Computed values

AlH3 (R-3c), -0.75% biaxial strain in the (0001) plane
functional: DFT-PBE
volume: 8.4 Å³/atom
experimental value: unstrained AlH3 (Pnnm): volume 9.52 Å³/atom (293 K, diffraction)

ordered In₀.₅Al₀.₅N (R3m), (0001) biaxial strain, ε = -0.5%
functional: DFT-PBEsol
volume: 12.8 Å³/atom

A15 V3Pt (Pm-3n)
functional: DFT (r2SCAN)
volume: 13.7 Å³/atom
experimental value: volume 13.89 Å³/atom (diffraction)

C (Fd-3m), at 8 GPa
functional: DFT-PBEsol
volume: 5.5 Å³/atom
experimental value: C (Fd-3m) at ambient pressure: volume 5.67 Å³/atom (293 K, diffraction)

MgScGe (P6₃/mmc)
functional: DFT-PBEsol
volume: 18.6 Å³/atom

Be2C (Fm-3m), -1.6% biaxial strain in the (001) plane
functional: DFT-PBEsol
volume: 6.5 Å³/atom
experimental value: unstrained Be2C (Fm-3m): volume 6.77 Å³/atom (diffraction)

Si, P = 3 GPa
functional: DFT-PBEsol
volume: 19.5 Å³/atom
experimental value: Si (Fd-3m) at ambient pressure: volume 20.02 Å³/atom (298 K, diffraction)

GaBNP (P3m1), +1.2% biaxial strain in the (0001) plane
functional: TPSS
volume: 12.2 Å³/atom

GaInBP3 (P3m1)
functional: PET-OMAD-S (machine-learned potential)
volume: 18.7 Å³/atom

pyrite FeS₂
functional: DFT-PBE
volume: 13.2 Å³/atom
experimental value: volume 13.25 Å³/atom (295 K, diffraction)

Al₃Cu (I4/mmm)
functional: DFT-PBEsol
volume: 14.8 Å³/atom

AlBP₂ (P-4m2), (110) biaxial strain, ε = -0.75%
functional: PET-OMat-S (machine-learned potential)
volume: 15.9 Å³/atom